At the PBE+D3(BJ) level, NbSnS4 (P2/m) (-0.75% uniaxial strain along [010]) shows a volume of 20.9 A^3/atom. At the DFT-PBEsol level, YScN2 (#123) shows a volume of 12.8 A^3/atom. According to rigid-ion Morse (force field), BaCaTi2O6 (Imm2) (remark: doubtful) has a volume of 12.2 A^3/atom. According to MACE-MPA-0 (machine-learned potential), Fe2GeSi (#4) (1.5 GPa) has a volume of 11.6 A^3/atom. According to DFT-PBEsol, Ba2ZrRuO6 (Fm-3m) has a volume of 13.5 A^3/atom. According to SevenNet-0 (machine-learned potential), Nb3VO8 (#65) (uniaxial strain ε = -2% along [010]) (remark: not the ground state) has a volume of 12.0 A^3/atom. According to DFT-PBE, TiCoZn2 (#225) has a volume of 13.4 A^3/atom. According to PBE+D3(BJ), TiPtS2Se2 (#156) has a volume of 20.0 A^3/atom. At the PET-OMat-S (machine-learned potential) level, CrTi3ZrN5 (#107) (biaxially strained by -2.4% in the (001) plane) shows a volume of 9.8 A^3/atom. At the DFT-PBEsol level, PbSrTi2O6 (#99) (uniaxial strain ε = -3% along [110]) shows a volume of 11.9 A^3/atom. At the DFT-PBEsol level, Li2MnCoP2 (#115) (biaxially strained by +1% in the (001) plane) shows a volume of 13.3 A^3/atom. According to PET-OMat-S (machine-learned potential), TiNbN2 (#123) has a volume of 10.4 A^3/atom. According to PBE+D3(BJ), YPbPI2 (P-6m2) (at 6 GPa) has a volume of 33.9 A^3/atom. At the DFT-PBEsol level, Ca2TiSnO6 (#25) (8 GPa) shows a volume of 11.9 A^3/atom. According to SevenNet-0 (machine-learned potential), rock-salt GeS (#225) has a volume of 20.2 A^3/atom. Experiment gives GeS (Pnma) a volume of 20.48 Å³/atom (diffraction). At the DFT-PBEsol level, Ti2NbMo3 (#65) (biaxially strained by -1.2% in the (001) plane) shows a volume of 15.5 A^3/atom. According to PBE+D3(BJ), W3SnSe8 (#25) has a volume of 21.4 A^3/atom. According to DFT-PBEsol, TiInN2 (#123) has a volume of 11.1 A^3/atom. At the PET-MAD-S 1.6 (machine-learned potential) level, HgIn2Se4 (#82) shows a volume of 29.4 A^3/atom. When HgIn2Se4 (I-4) is measured, the volume is 28.00 Å³/atom (diffraction). At the PBE+D3(BJ) level, Sb2STe2 (#156) shows a volume of 28.5 A^3/atom. At the PET-OMAD-S (machine-learned potential) level, CdPdAl2 (Fm-3m) shows a volume of 16.1 A^3/atom. According to PET-MAD-S 1.6+D3(BJ) (machine-learned potential), SnC (#160) (biaxially strained by -0.75% in the (0001) plane) has a volume of 15.7 A^3/atom. At the DFT-PBE level, WCrCuAl5 (#123) shows a volume of 14.3 A^3/atom. At the PBE+D3 level, Bi4Sn (#139) shows a volume of 31.1 A^3/atom.